Calculations on LuAu4 (space group I4/m) with r2SCAN yield an unscreened plasma frequency of 5.14 eV, an rms band velocity at the Fermi level of 8.26 ×10⁵ m/s, a resistivity–mean free path product (ρλ) of 16.6 ×10⁻¹⁶ Ω m², a minimum plasma frequency of 5.06 eV, a maximum plasma frequency of 5.18 eV and a figure of merit ρλ along the optimal transport axis of 16.0 ×10⁻¹⁶ Ω m².

With r2SCAN, we obtain for Sr2Cu2US5 (space group C2/m) an electron effective mass at 20° from the normal to the ab plane of 2.2 m_0, an electron effective mass along b of 3.9 m_0 and an effective mass mn* for electrons 20° away from the a axis of 8.7 m_0.

Calculations on Eu2SiO4 (space group #62) with r2SCAN shifted to the HSE06 gap yield a refractive index extrapolated to infinite wavelength of 1.95, an electronic dielectric constant of 3.81, a refractive index at a wavelength of 589 nm of 2.05, a Δn (long-wavelength limit) of 0.028, a 589 nm birefringence of 0.039 and a photon energy hν at the 1 per micron onset of direct absorption of 2.43 eV. As measured, Eu2SiO4 (P21/c) has a refractive index of 1.893 (at 589 nm, middle principal value, 295 K, interference microscopy on immersed wedges).

With r2SCAN, we obtain for Cd2Li14O9 (space group #147) a mean Bader atomic volume of lithium of 3.1 Å³, a mean Bader atomic volume of cadmium of 17.5 Å³ and a mean Bader atomic volume of oxygen of 18.7 Å³.